Computed values

Formula	Space group	Case	Method	Result	expt.
LiGdO2	P21/c	-	PBE	ΔEf -2.84 eV atom⁻¹	-
triclinic AgMnO₃	P1̄, #2	-	r2SCAN+U	maximum magnetic moment on an individual atom 2.58 μ_B; volume magnetization μ0M 0.42 T; spin polarization ratio at the Fermi energy (absolute value) 73 %; FM stabilisation energy against the most favourable competing order 29 meV per magnetic atom	-
trigonal Sr₁₀Cu₂S₇	P3̄m1, #164	non-spin-polarized	r2SCAN	average volume per atom 29.9 Å³/atom	-
rhombohedral LiCuPdI₆	R3, #146	-	HSE06	computed electronic band gap 0.87 eV	-
monoclinic CsInTe₂	C2/c, #15	-	PBE	volumetric mass density 4.39 g cm⁻³; cohesive energy Ec 2.70 eV atom⁻¹	-
tetragonal RbK₂Mn₂F₇	I4/mmm, #139	-	r2SCANh	Eg (r2SCANh) 4.61 eV; offset of the lowest direct bandgap above the fundamental bandgap with the r2SCANh hybrid functional 0.05 eV	-
tetragonal KAg₄F₄	I4/m, #87	-	r2SCAN	ΔEf -1.48 eV atom⁻¹	-
tetragonal CrPd₇Si	P4/nmm, #129	-	r2SCAN	average volume per atom 15.0 Å³/atom	-
CaMnO2	Fd-3m	-	r2SCAN+U	maximum magnetic moment on an individual atom 4.32 μ_B; volume magnetization μ0M 0.00 T; FM stabilisation energy against the most favourable competing order -12 meV per magnetic atom	-
cubic sodium tetrathiotantalate (Na₃TaS₄)	I4̄3m, #217	-	r2SCAN+rVV10	ΔEf -1.31 eV atom⁻¹	-
tetragonal silver orthosilicate (Ag₄SiO₄)	P4₂/n, #86	-	r2SCAN	volumetric mass density 6.65 g cm⁻³; E_compound − E_competing phases -9 meV atom⁻¹; cohesive energy Ec 4.17 eV atom⁻¹	-
cubic InVF₃	Pm3̄m, #221	start: HSE06	DFT (HSE06)	HSE06 starting-point band gap for G0W0 2.27 eV	-
Ba2MgOsO6	Fm-3m	-	r2SCAN	energy released on CO₂ uptake 1.25 eV per molecule; CO₂ uptake by weight in the first reaction step 15.0 %	-
cubic vanadium tetrabromide (VBr₄)	P4̄3m, #215	-	r2SCAN+U	ΔEf -0.80 eV atom⁻¹	-
MnPd2F6	Aea2	-	r2SCAN+U	FM stabilisation energy against the most favourable competing order -71 meV per magnetic atom	-
monoclinic Li₄CdSn₂S₇	Cc, #9	-	r2SCAN	computed electronic band gap 2.64 eV	band gap = 2.59 eV (monoclinic)
Ti3Pt3Sn2Si	P3m1	-	r2SCAN	volumetric mass density 9.77 g cm⁻³; E_compound − E_competing phases 26 meV atom⁻¹; cohesive energy Ec 5.65 eV atom⁻¹	-
CsCl-type PdCu	-	-	PBE	computed electronic band gap 0.00 eV	band gap = 0 eV (metallic, no gap)
hexagonal titanium trihydride (TiH₃)	P6₃/mmc, #194	-	r2SCAN	volumetric mass density 3.53 g cm⁻³; E_compound − E_competing phases 83 meV atom⁻¹; cohesive energy Ec 3.24 eV atom⁻¹; N(EF) 0.43 per eV per atom	-
Co2CrBr6	Pnnm	-	PBE+U	maximum magnetic moment on an individual atom 3.57 μ_B; volume magnetization μ0M 0.00 T; FM stabilisation energy against the most favourable competing order -26 meV per magnetic atom	-
triclinic Lu₅YCr₂O₁₂	P1, #1	-	r2SCAN+U	computed electronic band gap 3.34 eV	-
alpha-cristobalite beryllium fluoride	-	-	r2SCAN	incompressibility 9 GPa	BeF2 (amorphous): bulk modulus = 19 GPa (adiabatic)
trigonal SrCaZn₄N₄	P3̄m1, #164	-	r2SCAN	high-frequency dielectric constant ε∞ (r2SCAN) 7.16	-
NaCd2	Fd-3m	-	LDA	ΔEf -0.11 eV atom⁻¹	NaCd2 (γ): formation enthalpy = -35 kJ/mol
tetragonal magnesium germanium phosphide (MgGeP₂)	I4̄2d, #122	-	HSE06	ΔEf -0.39 eV atom⁻¹	-
orthorhombic La₂NiSn₄	Amm2, #38	-	r2SCAN	ΔEf -0.71 eV atom⁻¹	-
monoclinic Ni₂VSe₄	C2/m, #12	double counting: fixed, kelvin: 600	PBEsol+DMFT at 600 K with a fixed double counting	magnetic-ion share of the DMFT DOS at the gap edge where that share is smaller (0 if gapless or if a wide band sets the gap) 0.0 %	-
rhombohedral V₂(BO₃)(CO₃)	R32, #155	-	PBE	ΔEf -1.92 eV atom⁻¹	-
NbOBr2Cl	C2	-	vdW-DF3-opt2	ΔEf -1.49 eV atom⁻¹	-
triclinic caesium hydrogen sulfate (CsHSO₄)	P1, #1	-	r2SCAN	high-frequency dielectric constant ε∞ (r2SCAN) 2.20	-
hexagonal KPt₂Au₃	P6/mmm, #191	-	r2SCAN	average volume per atom 20.6 Å³/atom	-
hexagonal U₂Cr	P6/mmm, #191	non-spin-polarized	r2SCAN	average volume per atom 16.4 Å³/atom	-